Simulation summary

r²SCAN predicts that the (102) surface of TaPt2 [Pnma] has a work function of 4.36 eV.

r²SCAN+rVV10 predicts that Sn2NaK3S6 [No. 12] has a magnetic moment of 0.00 Bohr magnetons per atom.

r²SCAN gives UCeSb2 [No. 227] a magnetic moment of 0.96 Bohr magnetons per atom.

r²SCAN gives Al3CuO6 [No. 148] a theoretical density of 4.57 g/cc, an energy relative to competing phases of 45 meV atom⁻¹ and an energy of cohesion of 5.76 eV per atom.

GGA-PBEsol predicts that Zr2Te [P4/nmm] has a formation energy from the elements of -0.62 eV per atom.

r²SCAN+rVV10 predicts that the (011) facet of As2P2S7 [No. 14] has a surface energy γ of 0.16 J m-2.

r²SCAN gives Pd15Ni6Tc23 [No. 6] a volume of 13.8 Å³ per atom.

r²SCAN gives Hf8In4N5 [R-3m] a bulk modulus B of 159 GPa.

HSE predicts that Be4YbSrN4 [No. 97] has a magnetic moment of 0.00 Bohr magnetons per atom.

DD-RSH-CAM gives Ti8Na8S31 [No. 1] a calculated smallest vertical gap relative to the band gap Eg, both from DD-RSH-CAM of 0.00 eV.

In experiments on CaDy0.5Nb0.5O3 (alloy), the static permittivity is 32 (ceramic, microwave frequency). r²SCAN predicts that NbDyCa2O6 [No. 7] has a low-frequency dielectric constant of 34.2.

GGA-PBEsol predicts that BeGaAlO4 [Pnma] has a bulk modulus B of 216 GPa.

r²SCAN+U predicts that lyonsite-type Mo3Ni2Li2O12 has a volume of 12.1 Å³ per atom.

r²SCAN predicts that Pd6Na2Si [No. 225] has a volume of 16.7 Å³ per atom.

G₀W₀@r²SCAN predicts that AcLaN2 [No. 33] (atoms: as cut) has a calculated Eg (G0W0) of 1.58 eV.

r²SCAN+rVV10 gives Dy2CF2 [No. 166] an elongation of the equilibrium crystal shape of 1, a flatness of the minimum-surface-energy crystal shape of 6.94, a largest {hkl} Wulff area fraction of 77 %, a Wulff-averaged surface energy of 0.39 J m-2, a nanoparticle formation energy (size 5 nm) of -2.597 eV per atom and a sphericity of the equilibrium crystal shape of 0.53.

r²SCAN+rVV10 gives Ga2TlLi3O6 [No. 36] a bulk modulus B of 97 GPa.

Experimentally, Mo2N (I41/amd) has a volume of 11.76 Å³/atom (diffraction). GGA-PBEsol predicts that Mo2N [I41/amd] has a volume of 11.8 Å³ per atom.

r²SCAN+rVV10 predicts that the (110) facet of AlBe2SbTe2 [No. 36] has a surface energy γ of 0.55 J m-2.

r²SCAN gives BiFeCl4 [Pban] a bulk modulus B of 6 GPa.

r²SCAN gives the (110) facet of HfCuLuS4 [No. 91] (alternative termination) a surface energy γ of 0.69 J m-2.

r²SCAN+D4 gives LiB24N24 [No. 10] an elastic shear modulus of 98 GPa and an elastic modulus of 239 GPa.

DD-RSH-CAM with spin-orbit coupling predicts that MgSnO3 (magnesium metastannate) [No. 161] has a calculated smallest vertical gap relative to the band gap Eg, both from DD-RSH-CAM of 0.10 eV.

r²SCAN gives Ga2BeSm2O7 [No. 113] a bulk modulus B of 135 GPa.

r²SCAN+rVV10 predicts that LaSiTe3 [No. 14] has a bulk modulus B of 39 GPa.

DFT-LDA predicts that Hf2ZrSi2Se [Pmmn] has a theoretical density of 9.36 g/cc, an energy relative to competing phases of 47 meV atom⁻¹ and an electronic density of states at the Fermi level N(EF) of 0.35 per eV per atom.

HSE gives HgSb2O6 [P-31m] a calculated minimum direct band gap of 2.97 eV and a calculated energy gap including spin-orbit interaction of 2.09 eV.

HSE gives AlInO3 [No. 194] (carriers: electrons) a min[E_CB2(k) − E_CB1(k)] for k near the CBM (HSE06, up to 5 eV) of 1.47 eV.

HSE predicts that PoO4Te [No. 46] has a HSE06 Fermi surface complexity factor for electrons of 2.4, an effective mass m* of electrons along the axis of smallest mass from the HSE06 hybrid functional of 0.36 m_0, a largest principal electron effective mass (HSE06) of 2.08 m_0, a HSE06 minimum direct CB1–CB2 splitting near the CBM of 0.17 eV, an assured electron complexity factor (HSE06) of 2.4 and an assured m*_DOS,e (HSE06) of 1.17 m_0.

r²SCAN predicts that AlCa4Si3 [No. 44] has a formation energy from the elements of -0.54 eV per atom.

HSEsol gives Al2H6B3C3P5O20 [P21] a formation energy from the elements of -2.07 eV per atom.

r²SCAN+rVV10 gives ordered WTe1.5Se0.5 [No. 187] a magnetic moment of 0.00 Bohr magnetons per atom.